First-principles data

Ga$_{4}$Al$_{4}$AsSb$_{7}$ in Cm, Cd dopant on a Ga site (site 2 of 4), dopant: Cd, 12.5% by DFT-PBEsol → calculated highest occupied to lowest unoccupied eigenvalue gap 0.000 eV, calculated largest gap near E$_{F}$ 0.201 eV
K$_{2}$WCl$_{4}$Br$_{2}$ in I4/m, Nb dopant on a W site, 1 out of 4 by DFT-r2SCAN → a-axis length 6.967 Å, cell length c 10.44 Å, average of the 6 shortest interatomic distances from the doping site 2.461 Å, relative change in volume per atom 0.287 %
BaHgSe$_{2}$ in Pmc2$_{1}$, Cd dopant on a Hg site (3-fold site), dopant: Cd, 12.5% by MS-PBEl → calculated largest gap near E$_{F}$ 1.132 eV, calculated highest occupied to lowest unoccupied eigenvalue gap 1.132 eV [expt.: undoped BaHgSe2 (Pmc21): band gap 1.56 eV (optical diffuse reflectance spectroscopy)]
Mn2Ga2Si in P-3m1, (0001) surface, 14.9 Å film by DFT-HSE06 → density of states within about 0.2 eV of the Fermi energy 0.435 states/eV per atom, spin polarization near the Fermi level -41.91 %, maximum atom-resolved spin moment 3.857 Bohr magnetons
Sc$_{2}$Pt$_{3}$Sn in P$\bar{3}$m1 by DFT-HSE06 (remark: doubtful: it includes the strain energy of another functional's geometry) → formation energy per atom -1.18 eV atom⁻¹
Ca$_{2}$ScPd$_{3}$, (101) slab, ca. 10 Å thick, in the ordered crystal's own setting, outermost Ca sites occupied by La by DFT-PBEsol → calculated energy gap 0.00 eV
SrSc$_{4}$Ni$_{5}$ in P4/mmm, (110) face, 4.5 Å thick film by DFT-HSE06 → calculated energy gap 0.00 eV
CuIn3P2S2 in P-4m2, Pb substituting for In (next to 2 P and 2 S), 1 in 12 by AM05 → calculated highest occupied to lowest unoccupied eigenvalue gap 0.000 eV